- calcium monoaluminate in P21/m, monoclinic, biaxially strained by +1.6% in the (001) plane, cell otherwise fixed: SevenNet-0 (machine-learned potential) E(ε) − E(0) 6.288 meV per atom, half-trace of the in-plane stress tensor (compression negative) 5.712 GPa
- RbLiHgTe in F-43m, cubic: AM05 enthalpy of formation -0.57 eV atom⁻¹
- Ru4RhAl5 in P4/mmm, tetragonal: HSE06 calculated band gap 0.00 eV
- LuCo2 in I41/amd, tetragonal: PBEsol (remark: doubtful) V/N 14.0 Å³ per atom; vs experimental value: LuCo2 (Fd-3m): volume = 15.06 Å³/atom (diffraction)
- Re2SSeTe2 in P3m1, trigonal: r2SCAN+D3(BJ) lowest zone-center optical phonon frequency (negative if imaginary) 23.25 1/cm
- In2Al2NP3 in Pmm2, orthorhombic: HSE06 first-shell P bond distance (max.) 2.518 angstrom
- Hf2CrN3 in Immm, orthorhombic, biaxially strained by -0.75% in the (001) plane: MACE-MPA-0 (machine-learned potential) lowest zone-center optical phonon frequency (negative if imaginary) 108.8 1/cm
- Al4S4TeSe in Imm2: r²SCAN mass density 2.920 g/cm^3, average nearest-neighbor distance 2.312 angstrom, a-axis length 6.891 angstrom, length of lattice vector b 7.091 angstrom, lattice constant c 10.31 angstrom, mean Se–neighbor distance (2 nearest neighbors) 2.342 angstrom
- RaS2 in C2/c, monoclinic, biaxially strained by +1.6% in the (001) plane: r²SCAN lowest zone-center optical phonon frequency (negative if imaginary) 51.28 1/cm
- LiNbRhIn in F-43m, cubic: PBEsol V/N 15.4 Å³ per atom
- Fe2Ni3Au in P4/mmm, tetragonal, constrained to the Fe2Ni3Cu lattice: rev-vdW-DF2 calculated band gap 0.00 eV
- Y2Pd2Ge in Immm, orthorhombic: OFR2 enthalpy of formation -0.89 eV atom⁻¹
- 1T-stannic selenide, uniaxially strained by +0.75% along [1-100]: GW (G0W0@HSE06) calculated band gap 1.45 eV; vs experimental value: unstrained SnSe2 (1T layered hexagonal (trigonal), P-3m1): band gap = 1.21 eV (77.6 K, scanning tunneling spectroscopy)
- strontium orthogermanate in I4/mmm, tetragonal, biaxially strained by +1% in the (001) plane: PET-MAD-S 1.6 (machine-learned potential) E(ε) − E(0) 1.700 meV per atom, half-trace of the in-plane stress tensor (compression negative) 2.055 GPa
- Be2F3I in Cm, monoclinic: r2SCAN+rVV10 calculated band gap 5.44 eV
- ordered Ge0.75Sn0.25C in P-6m2, hexagonal: r2SCAN+rVV10 (remark: doubtful: two programs disagree under rev-vdW-DF2) lattice constant c 13.89 angstrom
- PdCu7 in Fm-3m: HSE06 lowest zone-center optical phonon frequency (negative if imaginary) 100.2 1/cm
- dibismuth tetroxide in C2/c, monoclinic, uniaxially strained by +3% along [001]: HISS calculated E_g (direct) 3.096 eV, E(ε) − E(0) 1.765 meV per atom, uniaxial stress σ (positive in tension) 0.944 GPa; vs experimental value: unstrained BiO2 (C2/c): optical gap = 2.0 eV (at an unstated temperature)
- CrNiIrPt in Pmmm, orthorhombic: r²SCAN enthalpy of formation -0.17 eV atom⁻¹
- arsenic sulfoiodide in C2/m, monoclinic, constrained to the SbSI lattice: rVV10 (remark: without LO-TO splitting) maximum zone-center phonon frequency (no LO-TO splitting) 348 1/cm
- Hf4CoMg in P4/mmm, tetragonal: PET-OMat-S (machine-learned potential) V/N 20.3 Å³ per atom
- ordered ZnS0.6Te0.4 in C2, monoclinic: PET-OMat-S (machine-learned potential) lowest zone-center optical phonon frequency (negative if imaginary) 68.56 1/cm
- K2SiAs2 in Ibam, orthorhombic: PBEsol V/N 29.0 Å³ per atom
- CdCu4 in I4/m, tetragonal: r²SCAN (remark: without LO-TO splitting) maximum zone-center phonon frequency (no LO-TO splitting) 203 1/cm